| formula | symmetry | system | method | remark | result | lab value |
|---|---|---|---|---|---|---|
| CdO | Fm-3m | - | SevenNet-l3i5 (machine-learned potential) | - | bulk modulus K 127 GPa | bulk modulus 150 GPa (powder, high-pressure X-ray diffraction) |
| ordered Cs$_{0.6}$K$_{0.4}$Cl | P4/mmm | - | BLYP | doubtful: it includes the strain energy of another functional's geometry | formation energy -2.15 eV atom⁻¹ | - |
| strontium zincate(001) | Pnma | 16.9-Å-thick slab | GGA-PBEsol | - | surface energy per unit area 1.05 J m⁻² | - |
| AlPdY | P31m | neutral palladium vacancy (next to 3 Al and 6 Y), supercell size: 27 atoms | LAK | - | density of states within about 0.4 eV of the Fermi energy 0.625 states/eV per atom | - |
| wurtzite ZnSe | P63mc | (10-10) surface, 14.0 Å film | LDA | - | EA 4.29 eV | ZnSe (cubic, F-43m): electron affinity 4.09 eV |
| CdB2HfO6 | R-3 | - | GGA-PBE | - | calculated widest band gap in the vicinity of the Fermi level 4.011 eV; calculated gap between the highest occupied and lowest unoccupied levels 4.011 eV | - |
| Ti$_{4}$S$_{4}$TeSe$_{3}$ | P3m1 | two-dimensional structure, 1L nanosheet | PBE+D3(BJ) | - | cleaving energy 0.53 J m⁻² | - |
| Al$_{5}$Co | P2/m | neutral cobalt vacancy, Co-rich limit, 24-atom supercell under +2% (001) biaxial strain ({111} of the parent cubic lattice) | SevenNet-l3i5 (machine-learned potential) | - | formation energy 0.80 eV | - |
| TiSi$_{4}$C$_{5}$ | R3m | neutral titanium antisite on the silicon site (site 2 of 4), supercell size: 40 atoms | GGA-PBEsol | - | mean outward relaxation of the nearest neighbours around the defect 0.093 Å; largest host-atom relaxation distance 0.105 Å | - |
| CdZnSSe | Pm | - | GGA-PBEsol | doubtful: it includes the strain energy of another functional's geometry | formation energy -0.64 eV atom⁻¹ | - |
| KSrCO3F | P-6m2 | (11-20) surface, 7.8 Å film | r2SCAN+D3(BJ)-ATM | - | ionization potential (IP) 5.68 eV | - |
| fluorite-type cobalt disilicide(110) | Fm$\bar{3}$m | 9.4-Å-thick slab | GGA-PBEsol | - | density of states within about 0.2 eV of the Fermi energy 0.556 states/eV per atom | - |
| Na$_{9}$Sb$_{2}$P | C2/m | tellurium dopant on an antimony site, 1 of 4 replaced | HSE | - | calculated widest band gap in the vicinity of the Fermi level 0.890 eV; calculated gap between the highest occupied and lowest unoccupied levels 0.000 eV | - |
| HfZrTiN3 | Imm2 | neutral Ti-on-Zr antisite, 30-atom cell | SCAN | - | density of states within about 0.4 eV of the Fermi energy 0.386 states/eV per atom | - |
| hafnium oxysulfide(001) | P2$_{1}$3 | 5.6-Å-thick slab | LDA | - | EA 3.32 eV | - |
| AlRh$_{3}$(0001) | P6$_{3}$/mmc | 4.3-Å-thick slab | r²SCAN | doubtful | density of states within about 0.2 eV of the Fermi energy 1.335 states/eV per atom | - |
| Mg2PCl | P-6m2 | (11-20) surface, 11.2 Å film | r²SCAN | - | calculated band gap 2.02 eV | - |
| ordered BiBr$_{0.5}$I$_{2.5}$ | Cm | neutral bismuth self-interstitial, 24-atom cell, chemical potentials of the pure elements | GGA-PBE | doubtful: it includes the strain energy of another functional's geometry | formation energy 1.76 eV | - |
| NiCuSrAs$_{2}$(100) | I$\bar{4}$m2 | 8.3-Å-thick slab | LDA | - | density of states within about 0.2 eV of the Fermi energy 0.442 states/eV per atom | - |
| Ru$_{2}$LuSi$_{2}$(100) | I4/mmm | 6.2-Å-thick slab | r²SCAN | - | surface energy per unit area 2.40 J m⁻² | - |
| SnSi3C4 | P3m1 | Sb substituting for Si (site 2 of 3), 1 in 12 | LDA | doubtful: it includes the strain energy of another functional's geometry | substitution energy 4.24 eV | - |
| GeSi3 | C2/m | (001) surface, 20.0 Å film, hydrogen-capped | GGA-PBE | - | EA 3.82 eV | - |
| GaIn$_{3}$Se$_{2}$S$_{2}$ | P3m1 | at a (0001) biaxial strain of -3% | PBE+D4 | - | calculated widest band gap in the vicinity of the Fermi level 1.195 eV; calculated gap between the highest occupied and lowest unoccupied levels 1.195 eV | - |
| ordered Mg$_{3}$Sb$_{0.5}$As$_{1.5}$ | R$\bar{3}$m | - | r²SCAN | doubtful: the cell and its end members may not have kept one structure | E$_{mix}$ (ref. Mg$_{3}$As$_{2}$ and Mg$_{3}$Sb$_{2}$, both Pn$\bar{3}$m) 5.411 meV atom⁻¹ | - |